EuMgPd (Pnma): theory against experiment

Volume
- calculated, BEEF-vdW: 24.59 Å³/atom
- calculated, r²SCAN: 23.41 Å³/atom
- calculated, r2SCAN+rVV10: 23 Å³/atom
- calculated, GGA-PBE: 23.71 Å³/atom
- measured: 23.96 Å³/atom (diffraction)